Simulation summary

[HSE06 hybrid DFT] hexagonal NaIO3 (sodium iodate) [P63, hexagonal]: calculated lowest direct band-gap energy E_dir = 5.630 eV
[HSE06 hybrid DFT] rhombohedral Zn2GaAl3O8 (zinc gallium aluminum oxide) [R-3m, rhombohedral], (0001) plane strained biaxially by +1.2%: calculated lowest direct band-gap energy E_dir = 5.384 eV
[GW (G0W0 from r2SCAN)] cubic TiOsTe (titanium osmium telluride) [F-43m, cubic]: calculated lowest direct band-gap energy E_dir = 0.747 eV
[HSE06 hybrid DFT] orthorhombic Ti2SSeTe2 [Imm2, orthorhombic]: calculated lowest direct band-gap energy E_dir = 0.469 eV
[r2SCAN meta-GGA] cubic RbTaF6 (rubidium hexafluorotantalate) [Fm-3m, cubic], uniaxial strain ε = -1% along [001]: calculated lowest direct band-gap energy E_dir = 7.275 eV
[SCAN0] CdPb2HgS3Se [Pm]: calculated lowest direct band-gap energy E_dir = 2.971 eV
[evGW@r2SCAN] MgZn3Se2Te2 [P3m1], -3.6% biaxial strain in the (0001) plane: calculated lowest direct band-gap energy E_dir = 2.179 eV
[DFT (PBEsol)] monoclinic Ca2VN3 (calcium vanadium nitride) [C2/c, monoclinic]: calculated lowest direct band-gap energy E_dir = 0.932 eV
[r2SCAN meta-GGA] InGa2AlP4 [P3m1], on the lattice of InGa2AlAs4: calculated lowest direct band-gap energy E_dir = 1.129 eV
[r2SCAN meta-GGA] LiTlZrF6 [P312], -1.5% biaxial strain in the (0001) plane: calculated lowest direct band-gap energy E_dir = 6.033 eV
[DFT (PBEsol)] monoclinic Ga2SeTe2 [Cc, monoclinic], (010) plane strained biaxially by -0.5%: calculated lowest direct band-gap energy E_dir = 0.923 eV; vs expt.: unstrained Ga2SeTe2 (defect zincblende, vacancies without long-range order, F-43m): band gap 1.27 eV (optical transmission and reflectance)
[HISS] triclinic ZnCdGe2P3As [P1, triclinic]: calculated lowest direct band-gap energy E_dir = 1.986 eV
[HSE06 hybrid DFT] tetragonal SrCdF4 (strontium cadmium fluoride) [I41/a, tetragonal], cell parameters taken from SrZnF4: calculated lowest direct band-gap energy E_dir = 6.549 eV
[WC] hexagonal Na2LiAs (sodium lithium arsenide) [P63/mmc, hexagonal]: calculated lowest direct band-gap energy E_dir = 0.461 eV
[r2SCAN+D4] monoclinic CsTlSe (cesium thallium selenide) [C2/m, monoclinic]: calculated lowest direct band-gap energy E_dir = 1.893 eV
[HSE12] cubic Cs2ZrI6 (cesium zirconium iodide) [Fm-3m, cubic]: calculated lowest direct band-gap energy E_dir = 3.116 eV